compound, space group, system, method, remark, top zone-centre optical mode [cm^-1], expt.
Ge5S4Se, No. 166, -, DFT-LDA, without LO-TO splitting, 253, -
InGa3P2Sb2, No. 115, -, PET-OMAD-S (machine-learned potential), without LO-TO splitting, 318, -
In2Al3N5, R3m, +1% biaxial strain in the (0001) plane, DFT (PBEsol), without LO-TO splitting, 811, -
Au2CdZn3AlGaS8, No. 1, -, MACE-MPA-0 (machine-learned potential), without LO-TO splitting, 420, -
Na2Li2SnO4, No. 12, +3% strain applied along the [100] axis, DFT (PBEsol), without LO-TO splitting, 583, -
YAlPAs, Cc, -, PET-OMat-S (machine-learned potential), without LO-TO splitting, 391, -
HfSi2, No. 180, lattice fixed to that of VSi2, r2SCAN meta-GGA, without LO-TO splitting, 490, -
W2Ru5Ir, No. 38, -, DFT (PBEsol), without LO-TO splitting, 246, -
HgSc2Se2Te2, No. 5, -1.5% (001) biaxial strain, DFT (PBEsol), without LO-TO splitting, 283, -
Zn3CdS4, Amm2, -, PBEsol+D3, without LO-TO splitting, 364, -
D022 VPt3, I4/mmm, +0.75% uniaxial strain along [110], DFT (PBEsol), without LO-TO splitting, 182, -
InGa3AlAs5, Imm2, -, DFT (PBEsol), without LO-TO splitting, 368, -
Ca3Ir2Au, No. 123, -, DFT (PBEsol), without LO-TO splitting, 229, -
Mg2GeO4, Imma, +1% uniaxial strain along [001], DFT (PBEsol), without LO-TO splitting, 770, "unstrained Mg2GeO4 (Fd-3m): highest zone-centre phonon = 777 cm⁻¹ (powder, Raman)"
MgZrRuRh, P4mm, -, DFT (PBEsol), without LO-TO splitting, 332, -
AgCu, No. 194, lattice fixed to that of SnCu, HSE06 hybrid DFT, without LO-TO splitting, 202, -
Ti4Ru3Cu, No. 47, -, DFT (PBEsol), without LO-TO splitting, 300, -
Sn3Ge2C, No. 119, "uniaxial strain ∥ [001]: +2%, transverse dimensions constant", r2SCAN meta-GGA, without LO-TO splitting, 446, -
SrAg2Al3, No. 191, lattice fixed to that of SrPd2Al3, HSE06 hybrid DFT, without LO-TO splitting, 355, -
Ba2LaRuO6, No. 148, "+1.5% biaxial strain parallel to (0001), zero out-of-plane strain", DFT (PBEsol), not the ground state; without LO-TO splitting, 700, -
CuInSn, Ima2, -, HSE06 hybrid DFT, without LO-TO splitting, 150, -
TaRuPtPd, No. 47, -, HSE06 hybrid DFT, "doubtful: differences from other cells or methods may come from unequal k-meshes, smearings or other settings; without LO-TO splitting", 230, -
RbCdAsBr3Cl3, No. 1, lattice fixed to that of RbCdSbBr3Cl3, r2SCAN meta-GGA, without LO-TO splitting, 224, -
Cd2HgZnSe4, No. 8, -0.8% (001) biaxial strain, PET-OMat-S (machine-learned potential), without LO-TO splitting, 195, -
BAlPSb, No. 160, -, DFT-LDA, without LO-TO splitting, 687, -
LiScCuAl, No. 216, -, MACE-MPA-0 (machine-learned potential), without LO-TO splitting, 397, -
BAl4As4Sb, I-4m2, +3% shear strain between [100] and [001], r2SCAN meta-GGA, without LO-TO splitting, 563, -
ZnWSe4, C2/c, -, rVV10, without LO-TO splitting, 258, -
Sr3MoO6, No. 12, -, DFT (PBEsol), without LO-TO splitting, 764, -
TiS2, No. 160, -, HSE06+D3(BJ), without LO-TO splitting, 418, -
CsVBr6, No. 12, lattice fixed to that of CsVCl6, r2SCAN meta-GGA, without LO-TO splitting, 229, -
Ag2CuAl3, No. 156, -, PET-MAD-S 1.6 (machine-learned potential), without LO-TO splitting, 343, -